How well do first-principles methods describe Li3GaP2 (Cmce)?

Band gap. Calculations give 1.58 eV with r2SCAN, 1.95 eV with HSE06, 2.09 eV with r2SCANh, 2.19 eV with DD-RSH-CAM with spin-orbit coupling and 1.56 eV with r2SCAN+rVV10. Experiment gives 2.18 eV (powder, UV-Vis reflectance).